Calculated properties

## NiAu (space group R-3m, #166)
RPBE results
density of states within about 0.2 eV of the Fermi level: 1.264 states/eV per atom
mean Fermi velocity: 2.943 10⁵ m/s
spin polarisation near the Fermi level: -68.35 %
largest spin moment on one atom: 0.489 μB

## ordered PdTe0.5Se1.5 (space group Pc, #7), under biaxial strain of -4.5% in the (001) plane, other dimensions fixed
r²SCAN+rVV10 results
density of states within about 0.4 eV of the Fermi level: 0.523 states/eV per atom

## MgAl2HfO6 (space group P4/mmm)
HSE06@PBE results
calculated smallest direct gap: 4.711 eV

## BiSbSeTe2, freestanding sheet, +2% equibiaxial in-plane strain
PET-MAD-S 1.6 (machine-learned potential) results
energy relative to the unstrained cell: 5.216 meV/atom
mean in-plane stress, positive in tension: 1.265 N/m

## RuCoNiSi6 (space group I4mm, #107)
RPBE results
density of states within about 0.2 eV of the Fermi level: 0.398 states/eV per atom

## TaSbO5 (space group I4mm, #107)
PBEsol results
density: 4.895 g/cm³
mean distance to the nearest neighbour: 1.902 Å
lattice constant a: 5.297 Å
lattice constant c: 9.253 Å
mean distance from the Sb site to its 5 nearest neighbours: 1.922 Å

## InGa2AlO6 (space group R3, #146), uniaxial strain ∥ [1-100]: -1.5%
PBEsol results
lattice constant c: 13.69 Å
density: 6.202 g/cm³
mean distance to the nearest neighbour: 1.929 Å
shortest distance from In to its first shell of neighbours: 2.075 Å
longest distance from In to its first shell of neighbours: 2.271 Å
mean transverse strain: 0.490 %

## Pb2BiTaO6 (space group Amm2), -1.5% biaxial strain in the (001) plane
PBE results
electron effective mass: 0.53 electron masses

## ordered In0.25Ga0.75N (space group P3m1, #156)
PBE0@PBE results
calculated band gap: 2.51 eV
measured: In0.25Ga0.75N (alloy, wurtzite, P63mc): band gap = 2.71 eV (film, spectroscopic ellipsometry)

## Ta2NbN3 (space group P-62m, #189)
r²SCAN results
density of states at the Fermi level: 0.102 states/eV per atom

## ordered ZnSe0.5Te0.5 (space group Pm, #6), under biaxial strain of -2.25% in the (001) plane, other dimensions fixed
PBEsol results
hole mass (harmonic mean over directions): 0.209 m_e
energy relative to the unstrained cell: 12.64 meV/atom
mean in-plane stress, positive in tension: -3.467 GPa

## Pb2ZrHfO6 (space group P4mm, #99)
PBEsol results
electron effective mass: 0.32 electron masses

## rutile MnF2 (space group P42/mnm)
PBE results
remark: not the ground state
density: 3.740 g/cm³
mean distance to the nearest neighbour: 2.143 Å
lattice constant a: 4.962 Å
lattice constant c: 3.352 Å
mean distance from the Mn site to its 6 nearest neighbours: 2.156 Å
measured: density = 3980 kg/m³ (tetragonal, 298 K), a = 4.873, c = 3.31 Å (rutile)

## ordered AlP0.5As0.5 (space group P-4m2, #115)
PET-OMAD-S (machine-learned potential) results
volume: 21.6 Å³ per atom

## ordered Ti0.5Hf0.5O2 (space group F-43m, #216), under biaxial strain of +1% in the (001) plane, other dimensions fixed
PBEsol+D3(BJ)+SOC results
calculated smallest direct gap: 3.989 eV

## Co5Cu (space group P-6m2, #187)
PBEsol results
remark: doubtful: it includes the strain energy of another functional's geometry
formation energy: 0.05 eV per atom

## Cs2Cu2TiSe4 (space group P4_2/mcm, #132)
PBE results
electron effective mass: 0.82 electron masses

## NiF2 (space group P4_2/mnm, #136), with the lattice vectors of MnF2
PBE results
calculated band gap: 1.17 eV

## Nd5Ni6In11 (space group Cmmm, #65)
PBE results
volume: 21.6 Å³ per atom

## ordered PbS0.5Se0.5 (space group P4/mmm, #123), under biaxial strain of +1.2% in the (001) plane
PBE results
volume: 29.2 Å³ per atom

## SrZrO3 (space group Amm2, #38), P = 1.5 GPa
PBEsol results
calculated band gap: 3.44 eV

## MgCdHfGeO6 (space group R3, #146)
r²SCAN results
electron effective mass: 0.35 electron masses

## BiFeO3 (space group R3m, #160)
PBE results
formation energy: -1.21 eV per atom

## SnCrTe3, freestanding sheet
PBEsol results
electron affinity: 4.68 eV